DFT results

PET-MAD-S 1.6 (machine-learned potential) predicts that Mg<sub>2</sub>Si (magnesium silicide) in #189 has a heat of formation of -0.12 eV atom⁻¹. In the lab, Mg2Si (Fm-3m) shows a formation enthalpy of -67 kJ/mol.
WC gives Cd<sub>4</sub>PbS<sub>5</sub> (cadmium lead sulfide) in #160 (remark: doubtful: it includes the strain energy of another functional's geometry) a heat of formation of -0.56 eV atom⁻¹.
revTPSS gives Al<sub>5</sub>As<sub>4</sub>Sb in #160 (remark: doubtful: it includes the strain energy of another functional's geometry) a heat of formation of -0.36 eV atom⁻¹.
WC gives Ge<sub>3</sub>Se<sub>2</sub>Te in #11 (remark: doubtful: it includes the strain energy of another functional's geometry) a heat of formation of -0.19 eV atom⁻¹.
PET-OMat-S (machine-learned potential) gives Ti<sub>2</sub>Ru<sub>4</sub>NiAl<sub>3</sub> intermetallic in #99 a heat of formation of -0.70 eV atom⁻¹.
hybrid DFT (HSE06) predicts that Zn<sub>2</sub>CdTe<sub>3</sub> (zinc cadmium telluride) in #36 has a heat of formation of -0.60 eV atom⁻¹.
RPA@r2SCAN predicts that ScInSnAl intermetallic in #47 has a heat of formation of -0.30 eV atom⁻¹.
RPA@PBEsol predicts that L12 AuPd<sub>3</sub> (remark: doubtful: it includes the strain energy of another functional's geometry) has a heat of formation of -0.05 eV atom⁻¹.
DFT (r2SCAN) predicts that In<sub>2</sub>Al<sub>5</sub>P<sub>3</sub>Sb<sub>4</sub> in #160 has a heat of formation of -0.32 eV atom⁻¹.
MS-B86bl gives Lu<sub>2</sub>NiZn intermetallic in #38 a heat of formation of -0.36 eV atom⁻¹.
mBEEF predicts that Mg2Cd4TeSSe4 in C2/m has a heat of formation of -0.72 eV atom⁻¹.
r2SCAN+D4 predicts that ZnCd<sub>5</sub>S<sub>4</sub>Se<sub>2</sub> in #8 (remark: doubtful: it includes the strain energy of another functional's geometry) has a heat of formation of -0.83 eV atom⁻¹.
DFT-PBEsol predicts that MgGa<sub>2</sub>Se<sub>3</sub>Te in #1 has a heat of formation of -0.67 eV atom⁻¹.
DFT (r2SCAN) gives CsAgSiC in #40 a heat of formation of 0.64 eV atom⁻¹.
AM05 predicts that CaAuSi<sub>2</sub> (calcium gold silicide) in #194 has a heat of formation of -0.33 eV atom⁻¹.
MACE-MPA-0 (machine-learned potential) predicts that BaAg<sub>2</sub>Sn<sub>3</sub> intermetallic in #191 has a heat of formation of -0.29 eV atom⁻¹.